DFT results

Task: estimate the r2SCAN result for the (11-20) surface of layered LiTiO2 in R-3m (5.8 Å film).
Answer: density of states within about 0.2 eV of the Fermi energy 0.391 states/eV per atom

Q: What does HSE06@PBE give for an ultrathin sheet of Ge₂SSe in Pmc2₁, #26 (thickness 1 layer)?
A: The EA is 3.10 eV.

Q: What does PW91 give for WC-type CrC in P-6m2 (remark: doubtful: it includes the strain energy of another functional's geometry)?
A: The ΔH_f is -0.06 eV/atom.

Q: What does PBE give for a Bi_Ta center in a sheet of TaMoSe₄ (25% Bi-doped)?
A: The WF is 5.28 eV.

Q: What does r²SCAN+rVV10 give for the (111) face of L1₂-ordered AgPt₃ (d_slab = 6.8 Å)?
A: The density of states within about 0.2 eV of the Fermi energy is 1.040 states/eV per atom.

Task: estimate the PBE result for the (110) face of zinc-blende gallium(III) nitride (d_slab = 4.8 Å).
Answer: nearest-neighbor distance averaged over all atoms 1.893 Å, height difference between the highest and lowest nuclei in the film 3.307 Å and minimum interatomic distance 1.864 Å

Task: estimate the PBE result for CuPt-ordered InGaAs₂.
Answer: ΔH_f -0.27 eV/atom

Q: What does HSE06 give for S substituting for N (next to 6 Al) in Al3GaN4 in Pm-3m (1 in 16)?
A: The computed max. energy gap near E_F is 2.730 eV and the computed ε(lowest unoccupied) − ε(highest occupied) is 0.000 eV.
Measurements on Al3GaN4 (alloy, P63mc) find a band gap of 5.2 eV (film, doped, 295 K, photoluminescence).

Q: What does r²SCAN+D3(BJ) give for an Al_Zn center in Mg₃Zn₂O₅ in R3̄m, #166 (1 of 14 replaced)?
A: The computed max. energy gap near E_F is 3.205 eV and the computed ε(lowest unoccupied) − ε(highest occupied) is 0.000 eV.

Q: What does LDA give for a neutral Ga interstitial in InGaSSe in P-6m2 (32-atom cell)?
A: The computed max. energy gap near E_F is 0.644 eV and the computed ε(lowest unoccupied) − ε(highest occupied) is 0.000 eV.

Task: estimate the LDA result for the (110) surface of Fe2CoCu in Pmmm (4.0 Å film).
Answer: surface formation energy 2.57 J/m^2

Q: What does PBEsol give for ZnSiS₃ in Cc, #9?
A: The elastic Debye temperature θ_D is 343.0 K.

Task: estimate the PBEsol result for a V_P× center in Ga₂Al₂PSb₃ in R3m, #160 (supercell size: 32 atoms, reference: pure elements).
Answer: ΔE_f 2.39 eV

Task: estimate the LDA result for the (11-20) surface of TaNbCN in P3m1 (6.0 Å film).
Answer: WF 3.89 eV

Q: What does MACE-MPA-0 (machine-learned potential) give for HfZrTiN₃ in Imm2, #44?
A: The softest optical mode frequency at q = 0 (negative if unstable) is 110.6 1/cm.

Task: estimate the PBE+rVV10L result for the (100) face of D022 VPd₃ (d_slab = 3.8 Å).
Answer: WF 4.94 eV

Task: estimate the HSE06@PBE result for an ultrathin sheet of boron monoarsenide (BAs) in P3m1, #156 (4 layers thick).
Answer: computed bandgap energy 1.01 eV
Measurements on bulk BAs (cubic (zinc blende), F-43m) find a band gap of 1.82 eV (single crystal, 300 K, UV-visible absorption).

Task: estimate the r²SCAN+D3(BJ) result for an ultrathin sheet of SnZnSe₂ in R3m, #160 (thickness 1 layer) (remark: doubtful).
Answer: EA 4.90 eV

Q: What does PET-MAD-S 1.6+D3(BJ) (machine-learned potential) give for an ultrathin sheet of antimony(III) sulfide (Sb₂S₃) in Pnma, #62 (2 layers thick)?
A: The cleaving energy is 0.47 J/m^2.

Q: What does r²SCAN+D4 give for the (112̄0) face of wurtzite magnesia in P6₃mc, #186 (d_slab = 9.9 Å)?
A: The surface formation energy is 1.63 J/m^2.
Experiment gives MgO (Fm-3m) a surface energy of 1.2 J/m² (298 K).

Q: What does MACE-MPA-0+D3(BJ) (machine-learned potential) give for ZrPtS₂Se₂ in Pm, #6 (remark: without LO-TO splitting)?
A: The highest-frequency Γ mode without LO–TO splitting is 348 1/cm.

Task: estimate the PBE result for the (100) face of yttrium orthoniobate (YNbO₄) in P2₁, #4 (d_slab = 5.1 Å).
Answer: ionization potential 6.91 eV

Q: What does PET-MAD-S 1.6 (machine-learned potential) give for WC-type molybdenum monocarbide?
A: The ΔH_f is -0.20 eV/atom.
In experiments on MoC (P-6m2), the formation enthalpy is -8.4 kJ/mol (simple hexagonal, 298 K).

Task: estimate the LDA result for Mg2CdC3N6 in C2/m.
Answer: hole effective mass (harmonic mean over directions) 1.007 m0 and MgCN₂–CdCN₂ mixing energy (R3̄m endmembers as reference) 4.179 meV/atom